Computed values

| Compound | Space group | System | Theory | Remark | Result | experiment |
|---|---|---|---|---|---|---|
| cubic SrTiO3 | Pm-3m | +0.5% uniaxial strain along [001] | GGA-PBE | - | minimum optical phonon frequency ω<sub>min</sub> at the Γ point (imaginary modes negative) -157.0 1/cm; mean electronic dielectric constant ε<sub>∞</sub> 6.342 | unstrained SrTiO3 (Pm-3m): electronic permittivity = 6.1 (refractive index squared) |
| Cd<sub>2</sub>SSe | P3m1, no. 156 | -4.5% biaxial strain in the (0001) plane, other dimensions held | GGA-PBEsol | without LO-TO splitting | ω<sub>max</sub>(Γ) 307 1/cm | - |
| LaYTa2O8 | P2 | -0.8% uniaxial strain along [001] | SevenNet-l3i5+D3(BJ) (machine-learned potential) | - | E<sub>strained</sub> − E<sub>unstrained</sub> 0.511 meV atom⁻¹; uniaxial stress σ (positive in tension) -1.526 GPa | - |
| wurtzite ZnTe | - | - | LDA (VWN) | - | theoretical minimum direct energy gap 0.858 eV | ZnTe (P63mc): band gap = 2.3 eV (nanostructure, micro-photoluminescence of single nanowires at room temperature) |
| LaNbO<sub>4</sub> | I4<sub>1</sub>/a, no. 88 | +0.5% biaxial strain in the (001) plane | HSE | - | theoretical band gap E<sub>g</sub> 5.7 eV | LaNbO4 (C2/c): optical gap = 4.35 eV (from a fit that allows for excitons, at an unstated temperature, by diffuse reflectance, on a powder) |
| ZrSiO<sub>4</sub> | P-4m2, no. 115 | - | MACE-MPA-0 (machine-learned potential) | - | atomic volume 11 Å^3/atom | ZrSiO4 (I41/amd): volume = 10.95 Å³/atom (diffraction) |
| PbAl<sub>2</sub>ZrO<sub>6</sub> | P4/mmm, no. 123 | - | GGA-PBE | - | theoretical minimum direct energy gap 2.616 eV | - |
| ZrGeSi2O8 | P2/m | -2% biaxial strain in the (100) plane | PBE0@PBE | - | theoretical band gap E<sub>g</sub> 4.1 eV | - |